Formula & Space group & Theory & Remark & Volume [Å³ per atom] & experiment \\
\hline
rhombohedral IrCo & R-3m & SevenNet-l3i5 (machine-learned potential) & not the ground state & 12.7 & - \\
tetragonal CaPbB4C4 & I422 & optB88-vdW & - & 11.6 & - \\
orthorhombic ZrMoTi6S16 & Immm & DFT (r2SCAN) & - & 19.9 & - \\
cubic BaTiS3 & Pm-3m & BLYP & - & 24.0 & BaTiS3 (P63/mmc): volume 22.92 Å³/atom (diffraction) \\
TiZrGeSi3 & C222 & DFT-PBEsol & - & 15.5 & - \\
hexagonal Zr2Ti3Nb & P-6m2 & DFT-PBEsol & - & 18.5 & - \\
cubic PbGe & F-43m & PET-MAD-S 1.6 (machine-learned potential) & - & 32.3 & - \\
orthorhombic Ti2PdNiSi2 & Pmc2_1 & MACE-MPA-0 (machine-learned potential) & - & 14.1 & - \\
orthorhombic Ga4As3Sb & Pmm2 & DFT (r2SCAN) & - & 24.2 & - \\
β-Si3N4 & P6_3/m & PET-OMat-S (machine-learned potential) & - & 10.6 & volume 10.39 Å³/atom (150 K, diffraction) \\
rhombohedral GeSb2Se2Te2 & R3m & rev-vdW-DF2 & - & 27.7 & - \\
Heusler Co2MnGa & Fm-3m & DFT-PBEsol & - & 11.2 & - \\